Simulation summary

Q: What does DFT (PBE) give for 4H-Au?
A: The mean atomic volume is 18.0 Å^3/atom.
As measured, Au (Fm-3m) has a volume of 16.88 Å³/atom (293 K, diffraction).

Q: What does DFT (PBE) give for ScInAlN₃ (space group Imm2, #44)?
A: The mean atomic volume is 11.1 Å^3/atom.

Task: estimate the Stillinger-Weber (force field) result for Zn2SSe (space group P3m1) (-4.5% biaxial strain in the (0001) plane).
Answer: mean atomic volume 20.4 Å^3/atom

Q: What does r2SCAN meta-GGA give for D03 Mn₃Ga (remark: not the ground state; doubtful)?
A: The mean atomic volume is 14.5 Å^3/atom.

Task: estimate the vdW-DF-C09 result for Co2PtNiSi4 (space group Pm).
Answer: mean atomic volume 12.6 Å^3/atom

Task: estimate the MACE-MPA-0 (machine-learned potential) result for Sc₄InGaN₆ (space group Pm, #6).
Answer: mean atomic volume 11.4 Å^3/atom

Task: estimate the DFT (PBE) result for ZrSiO₄ (space group I4̄m2, #119).
Answer: mean atomic volume 11.7 Å^3/atom
Measurements on ZrSiO4 (I41/amd) find a volume of 10.95 Å³/atom (diffraction).

Task: estimate the GFN1-xTB (tight binding) result for GaAl₄P₅ (space group Imm2, #44).
Answer: mean atomic volume 21.6 Å^3/atom